First-principles data

Within r2SCAN meta-GGA, InGaSiS₄ (I4̄) is found to have a D_calc of 3.14 g/cm^3, an energy relative to the most stable decomposition products of 48 meV per atom and an atomization energy per atom of 3.80 eV atom⁻¹. La2Re4AlSi3C2 (P4mm) was studied in r2SCAN meta-GGA, where its D_calc equals 10.05 g/cm^3, its energy relative to the most stable decomposition products equals 106 meV per atom, its atomization energy per atom equals 6.30 eV atom⁻¹ and its N(E_F) equals 0.64 per eV per atom. ZnWO₄ (P3₁21) was studied in r2SCAN meta-GGA, where its E_form equals -2.06 eV atom⁻¹. Experiment gives ZnWO4 (monoclinic, P2/c) a formation enthalpy of -1230.9 kJ/mol (298 K). Within HSE06 hybrid DFT, Rb₂NaVO₄ (I4̄) is found to have a calculated bandgap of 5.54 eV. Within DFT (PBE), Ta₅ReB₄ (P4/m) is found to have a mean atomic volume of 12.4 Å³/atom. Within DFT (PBEsol), Na₅Mg₁₂Al₁₂ (I4̄3m) is found to have a D_calc of 2.03 g/cm^3 and a N(E_F) of 0.26 per eV per atom. Within r2SCAN+rVV10, CsBr₂F (P4/mmm) is found to have a D_calc of 4.03 g/cm^3, an energy relative to the most stable decomposition products of -6 meV per atom and an atomization energy per atom of 2.67 eV atom⁻¹. RbTiF₅ (Imma) was studied in r2SCAN+U, where its mean atomic volume equals 16.5 Å³/atom. Within r2SCAN+rVV10, Cs₂TlAgF₆ (Fm3̄m) is found to have a shear modulus G of 17 GPa and a tensile modulus of 46 GPa. MnV2O4 (I41/amd) was studied in r2SCAN meta-GGA, where its mean atomic volume equals 10.8 Å³/atom. In experiments on MnV2O4 (Fd-3m), the volume is 11.04 Å³/atom (diffraction). Hf₃Fe₄Si₄ (Immm) was studied in DFT (PBE), where its total magnetic moment per atom equals 0.00 μ_B/atom. Within r2SCAN+U, ZnCo₃O₄ (P6₃mc) is found to have a calculated direct band gap of 1.29 eV. Within r2SCAN meta-GGA, CuNi₃O₄ (I4/mmm) is found to have an E_form of -1.00 eV atom⁻¹. Within HSE06 hybrid DFT, LiLa₂AsO₆ (R3̄) is found to have a calculated direct band gap of 6.09 eV. Within PBEsol+DMFT at 600 K, Ni10Si3O16 (R-3m) (double counting: following, kelvin: 600) is found to have a minimum of the magnetic-ion character at the VBM and at the CBM (DMFT, 0 if gapless or if the gap is set by a wide band) of 62 %. Within r2SCAN+rVV10, NdSeS (Immm) is found to have a mean atomic volume of 26.0 Å³/atom.